Computed values

[HSE06@PBE] niobium rhenium sulfide (NbReS4), free-standing 2D crystal, +2.4% biaxial strain in its plane: electron affinity = 4.42 eV
[r2SCAN meta-GGA] CdZn6Se3Te4 in R3m, +1% biaxial strain in the (0001) plane: energy relative to the unstrained cell = 1.597 meV/atom, mean in-plane stress, positive in tension = 1.024 GPa
[rev-vdW-DF2] tantalum tungsten sulfide (TaWS4) in P-6m2: volume = 18.6 Å³/atom
[SevenNet-0 (machine-learned potential)] yttrium niobium oxide (YNbO4) in P2/c, started as P2/c: formation energy = -3.13 eV/atom
[PBEsol+D3(BJ)] Ca3CSe in Pm-3m (remark: without LO-TO splitting): highest zone-center phonon frequency = 403 cm-1
[PET-OMAD-S (machine-learned potential)] vacancy-ordered double perovskite Cs2SnCl6: volume = 30.8 Å³/atom; vs expt.: volume = 30.97 Å³/atom (diffraction)
[vdW-DF-cx] hafnium zirconium titanium nitride (Hf2Zr3Ti3N8) in P2/m, -4.5% biaxial strain in the (001) plane: density of states within about 0.4 eV of the Fermi level = 0.316 states/eV per atom, energy relative to the unstrained cell = 108.9 meV/atom, mean in-plane stress, positive in tension = -40.11 GPa
[DFT (PBEsol)] barium strontium titanium oxide (Ba2SrTi3O9) in Amm2, +1.6% biaxial strain in the (001) plane: hole mass (harmonic mean over directions) = 1.215 m_e, energy relative to the unstrained cell = 6.460 meV/atom, mean in-plane stress, positive in tension = 5.368 GPa
[DFT-LDA] B2 NiAl: density of states within about 0.2 eV of the Fermi level = 0.424 states/eV per atom, mean Fermi velocity = 6.941 10⁵ m/s
[DFT-LDA] potassium scandium tin oxide (KScSn2O6) in Amm2: mean electron effective mass = 0.20 m_e
[DFT (PBE)] Y3Si6N11 in P4bm, -2% uniaxial strain along [001]: theoretical smallest direct gap = 3.159 eV
[r2SCAN meta-GGA] naquite (FeSi), +1.6% biaxial strain in the (001) plane: lowest optical phonon at the zone centre (negative if imaginary) = 221.2 cm⁻¹
[MS2] rubidium platinum carbide (Rb2PtC2) in P-3m1: volume = 26.4 Å³/atom; vs expt.: volume = 26.08 Å³/atom (diffraction)
[MACE-MPA-0 (machine-learned potential)] SnSiO4 in P-3m1: shear modulus (Hill average) = 14.28 GPa, Young's modulus (Hill average) = 40.68 GPa, elastic constant C11 = 114.9 GPa, elastic constant C12 = 62.88 GPa, elastic constant C13 = 69.97 GPa, elastic constant C33 = 208.4 GPa
[DFT (PBEsol)] intermetallic PdNi3 in Fm-3m (remark: doubtful: the cell is unstable against strain in DFT): elastic constant C11 = 160.0 GPa, elastic constant C12 = 227.9 GPa, elastic constant C44 = 129.2 GPa
[DFT-LDA] intermetallic WIrCoNi in Pmmm: formation energy = -0.15 eV/atom
[SCAN] cadmium mercury zinc telluride (Cd3HgZn2Te6) in P3m1: mean electron effective mass = 0.05 m_e
[r2SCAN0] AlBN2 in Amm2, at 4 GPa: theoretical band gap = 4.27 eV
[HSE06@PBE] NaSbTe2 in P3m1: theoretical band gap = 0.68 eV; vs expt.: NaSbTe2 (alloy, Fm-3m): band gap = 0.47 eV
[revTPSS] cubic K2ReBr6, +2% biaxial strain in the (111) plane (remark: not the ground state): net magnetic moment = 0.33 μB/atom
[r2SCAN meta-GGA] 6H-ZnS, started as P63mc (form 2): density = 4.136 g/cm³, mean distance to the nearest neighbour = 2.333 Å, lattice constant a = 3.809 Å, lattice constant c = 18.68 Å, shortest distance from Zn to another atom = 2.332 Å; vs expt.: density = 4.099 g/cm³ (6H), a = 3.82, c = 18.71 Å (6H)
[DFT (PBEsol)] gamma-LiAlO2, +0.5% biaxial strain in the (001) plane: volume = 10.5 Å³/atom; vs expt.: unstrained LiAlO2 (P41212): volume = 10.43 Å³/atom (345 K, diffraction)
[DFT (PBE)] AgPt in P-6m2, on the lattice of AgAl: density of states within about 0.2 eV of the Fermi level = 0.474 states/eV per atom, mean Fermi velocity = 6.463 10⁵ m/s
[PET-OMat-S (machine-learned potential)] intermetallic VFe2Al in I4/mmm, on the lattice of MnFe2Al: elastic constant C44 = 136.1 GPa, Poisson's ratio (Hill average) = 0.244, longitudinal speed of sound in a polycrystal = 7.710 km/s, transverse speed of sound in a polycrystal = 4.486 km/s, elastic Debye temperature = 657.1 K